rev-vdW-DF2 predicts that PtPdSe2S2 in P21 (remark: without LO-TO splitting) has a highest Γ-point phonon frequency of 361 1/cm.
LDA gives La2Mn2O3Se2 in I4/mmm (-3% uniaxial strain along [100]) a net spin moment of 0.00 μ_B/atom.
PBEsol predicts that AuInO2 in R-3m (in the AgInO2 lattice) has a Debye temperature from elastic wave velocities of 265.8 K.
LDA predicts that rock-salt NaBr in Fm-3m has a static ε_r of 6.0. Measurements on it find a static permittivity of 5.99 (NaCl structure).
PBEsol gives VMoGe4 in P21/m a minimum first-shell coordination distance d_min of V of 2.513 angstrom and a maximum distance from V to its first-shell neighbors of 2.857 angstrom.
rev-vdW-DF2 predicts that MoPI in P-6m2 (at 1.5 GPa) has a V/N of 20.2 Å³ per atom.
revPBE+D3(BJ) gives AgAlSSe in R3m (-1.5% (0001) biaxial strain) (remark: without LO-TO splitting) a highest Γ-point phonon frequency of 562 1/cm.
PBEsol gives WMo3 in P2/m a V/N of 15.5 Å³ per atom.
r2SCAN gives InPS4 in I-4 a ΔE_f of -0.52 eV atom⁻¹.
PBE gives NaTiSi2O6 pyroxene in C2/c (uniaxial [100] strain of +1.5%) a maximum site-projected spin moment of 0.836 μB, a total energy per atom referenced to zero strain of 1.064 meV/atom and a uniaxial stress σ (positive in tension) of 2.244 GPa.
PBEsol gives sodium hexafluoroindate in Fm-3m a calculated smallest direct gap of 4.853 eV.
PBE gives C14 TaMn2 a net spin moment of 0.30 μ_B/atom.
PBEsol gives Zr4CoIr3Sb4 in P-43m a calculated smallest direct gap of 1.293 eV.
PBE gives C54 titanium disilicide (+1.5% (001) biaxial strain) a V/N of 14.5 Å³ per atom. In experiments on unstrained TiSi2 (Fddd), the volume is 14.14 Å³/atom (diffraction).
PBE gives HfSiGe2 in P-4m2 a V/N of 25.4 Å³ per atom.
revTPSS predicts that Ag3Cu3Sn2 in Pmm2 (remark: doubtful: it includes the strain energy of another functional's geometry) has a ΔE_f of 0.01 eV atom⁻¹.
LDA gives Pb2RuNbO6 in I4/m an average DOS within approximately ±0.2 eV of the Fermi level of 0.385 states/eV per atom, a spin polarization P close to the Fermi level of -59.68 % and a maximum site-projected spin moment of 0.747 μB.
LDA predicts that TaWMo2Se8 in Pmm2 (remark: doubtful) has an average DOS within approximately ±0.4 eV of the Fermi level of 0.267 states/eV per atom.
SCAN predicts that RuNiSi4 in R-3m has an average DOS within approximately ±0.2 eV of the Fermi level of 0.330 states/eV per atom.
HSE06@PBE predicts that K3NaSe2O6 in P-3 has a calculated smallest direct gap of 6.074 eV.
PBE gives NbS2Cl2 in C2/m (uniaxial [001] strain of -3.6%) a calculated smallest direct gap of 1.343 eV.
rev-vdW-DF2 gives 2H-tungsten diselenide in P63/mmc (-0.75% (0001) biaxial strain) a calculated VBM–CBM gap of 1.01 eV. As measured, unstrained WSe2 (2H, P63/mmc) has a band gap of 1.3 eV (time-resolved ARPES).
PBE predicts that MnP-type palladium monogermanide has a lattice constant a of 5.876 angstrom, a b lattice parameter of 3.558 angstrom, a lattice parameter c of 6.347 angstrom, a crystal density of 8.963 g/cc, an average nearest-neighbor distance ⟨d_NN⟩ of 2.522 angstrom and a minimum first-shell coordination distance d_min of Ge of 2.522 angstrom. As measured, PdGe (Pnma) has a = 5.782, b = 3.481, c = 6.259 Å (on the paper's own axes).
LDA predicts that WMoRu6 in P-6m2 has an average DOS within approximately ±0.2 eV of the Fermi level of 0.976 states/eV per atom.
GLLB-SC predicts that SnZnS2 in P-6m2 (P = 1.5 GPa) has an electron effective mass m* of 0.57 m_0.
Stillinger-Weber (force field) gives HgZn3S4 in P3m1 a stiffness matrix element C44 of 21.17 GPa.
CHGNet 0.3.0 (machine-learned potential) predicts that Nb2CN in Pm (-2% biaxial strain in the (100) plane) has a total energy per atom referenced to zero strain of 5.830 meV/atom and an average of the two in-plane principal stresses (tension taken as positive) of -4.348 GPa.
HSE06 predicts that CuBr-IV in P4/nmm (+2.25% biaxial strain in the (001) plane, other dimensions held) (remark: doubtful: a control may not isolate what it is meant to, or may not be quite as described) has a calculated VBM–CBM gap of 2.46 eV. Experiment gives unstrained CuBr (F-43m) a band gap of 3.08 eV.
PBE gives PbFe2O4 in Ama2 (remark: not the ground state) a net spin moment of 1.43 μ_B/atom.
r2SCAN predicts that Cd3S2Se in P3m1 has a V/N of 26.6 Å³ per atom.
PBEsol predicts that BaCaH4 in Pmn21 has a minimum optical phonon frequency ω_min at the Γ point (imaginary modes negative) of 65.16 1/cm.
PBEsol predicts that PbSnSSe in Pmm2 (uniaxial [001] strain of -3%) has a V/N of 26.1 Å³ per atom.